{"formula": "wurtzite gallium arsenide", "experiment": "GaAs (F-43m): volume 22.59 Å³/atom (diffraction)", "xc": "PBE+D3", "average volume per atom [Å³ per atom]": 23}
{"formula": "NbO8TaY2", "sg": "C2, No. 5", "case": "+2% biaxial strain in the (001) plane", "xc": "HSE06@PBE", "calculated minimum direct band gap [eV]": 5.967}
{"formula": "WSnTe4", "case": "sheet", "xc": "revPBE", "density of electronic states g(E) within roughly 0.2 eV on either side of the Fermi level [states/eV per atom]": 0.575}
{"formula": "Ag2In", "sg": "P6_3/mmc, No. 194", "xc": "LAK", "density of electronic states g(E) within roughly 0.2 eV on either side of the Fermi level [states/eV per atom]": 0.206}
{"formula": "C6Cd", "sg": "P6/mmm, No. 191", "case": "at 4.5 GPa", "xc": "GFN1-xTB (tight binding)", "average volume per atom [Å³ per atom]": 14}
{"formula": "Ge9Si2Sn", "sg": "Cm, No. 8", "case": "+1.5% uniaxial strain along [010]", "xc": "optB88-vdW", "E_strain [meV atom⁻¹]": 1.838, "tension-positive uniaxial stress [GPa]": 1.579}
{"formula": "ReS2Se2W", "sg": "P3m1, No. 156", "xc": "PBE+D3(BJ)", "average volume per atom [Å³ per atom]": 18}
{"formula": "ReS4V", "case": "two-dimensional structure, +2% biaxial strain in its plane", "xc": "GLLB-SC", "electron effective mass [m0]": 0.50}
{"formula": "PbGeSTe", "sg": "Pmmn", "xc": "GGA-PBE", "average volume per atom [Å³ per atom]": 27}
{"formula": "AlGaIn2S6", "sg": "R3, No. 146", "xc": "HSE06@PBE", "calculated band-gap energy [eV]": 1.9}
{"formula": "Cd3Cu2P10", "sg": "R3m, No. 160", "case": "+0.5% uniaxial strain along [1-100]", "xc": "GGA-PBEsol", "mh* (harmonic average over directions) [m0]": 0.312, "E_strain [meV atom⁻¹]": 0.173, "tension-positive uniaxial stress [GPa]": 0.631}
{"formula": "ClPW", "sg": "P-6m2, No. 187", "xc": "rev-vdW-DF2", "average volume per atom [Å³ per atom]": 18}
{"formula": "FeNi6Pt", "sg": "P4/mmm, No. 123", "xc": "MACE-MPA-0 (machine-learned potential)", "arithmetic mean of the Voigt and Reuss shear moduli [GPa]": 93.75, "modulus of elasticity (Hill average) [GPa]": 245.1, "elastic tensor component C11 [GPa]": 290.4, "elastic tensor component C12 [GPa]": 176.6, "elastic tensor component C13 [GPa]": 171.2, "elastic tensor component C33 [GPa]": 288.7}
{"formula": "As3Bi2Br3Ga2", "case": "two-dimensional structure", "xc": "HSE06@PBE", "calculated minimum direct band gap [eV]": 1.309}
{"formula": "CsHSO4", "sg": "P21/c", "xc": "GGA-PBEsol", "electron effective mass [m0]": 0.49}
{"formula": "Ga2Mn3N2V3", "sg": "P-4m2, No. 115", "xc": "GGA-PBE", "formation energy from the elements [eV/atom]": -0.5}